DFT results

Crystal & Space group & Theory & Mean electron effective mass [electron masses] & expt. \\
\hline
RaBaZnN2 & C2/m & HSE06 with spin-orbit coupling where it matters & 0.86 & - \\
SnNCl & Pmmn & r²SCAN & 0.28 & - \\
BiLiO$_{2}$ & Pnma & r2SCAN+D4 & 0.39 & - \\
Cd$_{2}$BaP$_{2}$ & P$\bar{3}$m1 & r2SCAN+rVV10 & 0.19 & - \\
Sn$_{2}$ZrHfO$_{8}$ & P2 & r²SCAN & 0.45 & - \\
BiS2 & C2/m & r2SCAN+D4 & 0.55 & - \\
disilver sulfide & Cmcm & r2SCAN+rVV10 & 0.28 & Ag2S (P21/c): electron mass 0.45 m_e \\
Sr3MgGe2O8 & C2/c & r²SCAN & 0.42 & - \\
Ra2ZnN2 & I4/mmm & r2SCAN+rVV10, without spin-orbit coupling & 0.75 & - \\
GaSI & Pca21 & r²SCAN & 0.63 & - \\
trigonal iron thiogallate & - & r²SCAN & 8.15 & - \\
Ta$_{2}$SrLi$_{2}$O$_{7}$ & I4/mmm & r²SCAN & 0.46 & - \\
HfZnSe$_{3}$ & Cmc2$_{1}$ & r²SCAN & 0.71 & - \\
HgPb$_{2}$Br$_{6}$ & P$\bar{1}$ & r²SCAN & 1.08 & - \\
Hf$_{2}$NaN$_{3}$ & I4/mmm & r²SCAN & 0.38 & - \\
lead zirconate titanate 50/50 & I4mm & r²SCAN & 1.05 & - \\
alpha-mercury(I) molybdate & C2/c & r2SCAN+rVV10 & 0.48 & - \\
Ca$_{5}$P$_{8}$ & C2/m & r²SCAN & 0.55 & - \\
Ba2ZnMoO6 & Fm-3m & r²SCAN & 1.59 & - \\
HgCuSCl & Pmma & r2SCAN+D4 & 0.40 & - \\
Ba$_{3}$Tl$_{4}$S$_{5}$ & P$\bar{3}$m1 & r2SCAN+rVV10 & 0.81 & - \\
Pb$_{2}$Rb$_{2}$O$_{3}$ & R32 & r²SCAN & 0.60 & - \\
Ga$_{3}$MgN$_{3}$ & P3m1 & r²SCAN & 0.19 & - \\
bismuth thioiodide & P3m1 & r2SCAN+D4 & 1.47 & - \\